1. trigonal Ga4TeSe3 in P3m1, No. 156: PBE+D3(BJ) electron band mass 0.08 mₑ
2. tetragonal Pt2CuTi in P4/mmm, No. 123, external pressure of 16 GPa: PET-OMat-S (machine-learned potential) V/N 14 Å3/atom
3. Sc2Se2Te, 2D sheet, biaxially strained in plane by +3.6%: DFT-r2SCAN ionisation energy 6.2 eV
4. body-centered cubic vanadium: DFT (LDA) V/N 13 Å3/atom [experimental value: volume = 13.73 Å³/atom (diffraction)]
5. trigonal cobalt(II) chloride in P-3m1, No. 164, in the CoBr2 lattice: DFT-PBEsol net magnetization 1.0 μB/atom
6. SnWO5 in Cm: DFT-r2SCAN electron band mass 1.70 mₑ
7. hexagonal TaMn6Al3As3 in P-6m2, No. 187: DFT-PBEsol a 4.958 Å, unit cell dimension c 8.240 Å, calculated density 7.725 g cm⁻³, mean nearest-neighbour distance 2.508 Å, d_min(Ta–first shell) 2.652 Å, maximum distance from Ta to its first-shell neighbors 3.191 Å
8. monoclinic HfGeSiO6 in P2, No. 3: PET-OMat-S (machine-learned potential) V/N 18 Å3/atom